Computed values

hexagonal TiO$_2$ (P6$_4$22, no. 181), (0001) plane strained biaxially by -3%; GFN1-xTB (tight binding); computed smallest valence-to-conduction band gap at the same k-point 3.213 eV [lab value: unstrained TiO2 (anatase, I41/amd): smallest direct gap = 3.98 eV (experiment quoted from earlier work)]
tetragonal Ir$_2$CaAs$_2$ (I4/mmm, no. 139); PET-OMat-S (machine-learned potential); mean atomic volume 19.5 Å³ per atom
Fe (Fm-3m); r²SCAN; total DOS at the Fermi energy 0.764 states/eV per atom; average Fermi velocity 4.651 10⁵ m/s; spin polarization ratio near the Fermi energy -65.77 %
rhombohedral Mg$_2$AsI (R3m, no. 160); PBE+D3(BJ) (remark: doubtful); average ε$_∞$ 6.228
monoclinic Co$_5$NaO$_3$F$_5$ (Cm, no. 8); SevenNet-0 (machine-learned potential) (remark: not the ground state); B$_0$ 77 GPa
hexagonal Rb$_4$PBr (P$\bar{6}$m2, no. 187), using the Rb$_4$PCl cell parameters; GGA-PBEsol (remark: doubtful: the gap is so narrow that the bands may be crossed or inverted); computed smallest valence-to-conduction band gap at the same k-point 0.321 eV
monoclinic Zn$_2$SnSeTe$_2$ (Cm, no. 8); r²SCAN; mass per unit volume 5.361 g/cc; mean nearest-neighbor separation 2.625 Å; unit-cell parameter a 15.78 Å; lattice constant b 4.311 Å; lattice constant c 10.70 Å; β (conventional cell) 96.74 °
monoclinic PtZrS$_4$ (P2/m, no. 10); LDA; computed band gap 0.47 eV
Ga3Al2InSb6 (Cm), -1.6% uniaxial strain along [100]; GGA-PBEsol; DOS within ~0.4 eV of E$_F$ 0.389 states/eV per atom
rhombohedral ordered GeS$_{0.5}$Se$_{0.5}$ (R$\bar{3}$m, no. 166); GGA-PBE; polycrystalline shear modulus in the Voigt-Reuss-Hill approximation 46.03 GPa; polycrystalline Young's modulus (Hill) 110.2 GPa; elastic stiffness coefficient c$_{11}$ 118.2 GPa; elastic stiffness coefficient c$_{12}$ 25.51 GPa; elastic stiffness coefficient c$_{13}$ 38.64 GPa; elastic stiffness coefficient c$_{33}$ 103.6 GPa
orthorhombic Mo$_2$ReNbSe$_8$ (Imm2, no. 44); r²SCAN; direction-averaged hole mass m$_h$ (harmonic mean) 0.863 mₑ
CuAu-ordered InGaP2 (P-4m2); GGA-PBEsol; computed smallest valence-to-conduction band gap at the same k-point 0.905 eV [lab value: InGaP2 (alloy, F-43m): band gap = 1.9 eV (295 K)]
Eu2Fe12As4P3 (P-6); PBE+U; unit-cell parameter a 9.465 Å; lattice constant c 3.681 Å
monoclinic PbZr$_2$Si$_3$ (C2/m, no. 12); GGA-PBE; DOS within ~0.4 eV of E$_F$ 0.337 states/eV per atom
tetragonal CdTlAg$_4$La$_2$ (P4/mmm, no. 123), strained +3.6% in shear between [001] and [110]; r²SCAN; DOS within ~0.2 eV of E$_F$ 0.639 states/eV per atom; E$_{strain}$ 1.388 meV/atom; τ$_{shear}$ 0.468 GPa
hexagonal MnKBO$_3$ (P6$_3$/mmc, no. 194); r²SCAN; magnetic moment per atom 0.00 μ_B/atom
orthorhombic Cu$_2$Mg$_2$SiGeO$_8$ (Imm2, no. 44); GGA-PBEsol; mean atomic volume 9.8 Å³ per atom
rhombohedral Sn$_3$Hf$_2$O$_{10}$ (R$\bar{3}$m, no. 166); RPBE; direction-averaged hole mass m$_h$ (harmonic mean) 1.610 mₑ
AlB2N2P (P3m1); MACE-MPA-0 (machine-learned potential) (remark: without LO-TO splitting); highest phonon wavenumber at q = 0 (without LO–TO splitting) 995 cm^-1
Ta2O5 (Cmmm), +3% uniaxial strain along [001], other dimensions held; RPBE; E$_{strain}$ 24.45 meV/atom; σ (uniaxial, tension positive) 17.60 GPa
VSn3S6Se2 (P2/m), -0.8% biaxial strain in the (001) plane; LDA; DOS within ~0.4 eV of E$_F$ 0.357 states/eV per atom; spin polarization ratio near the Fermi energy 40.37 %; largest single-site spin moment (m$_{max}$) 0.819 μ_B
tetragonal Ti$_2$SrCaO$_6$ (P4/mmm, no. 123), external pressure of 3 GPa; r²SCAN; volume change -1.507 %
cubic ordered ZnTe$_{0.75}$S$_{0.25}$ (P$\bar{4}$3m, no. 215), (001) plane strained biaxially by -2.4%; GGA-PBEsol (remark: doubtful); static k value 11.2
CaH2O2, sheet; r²SCAN; conduction-band effective mass 0.76 mₑ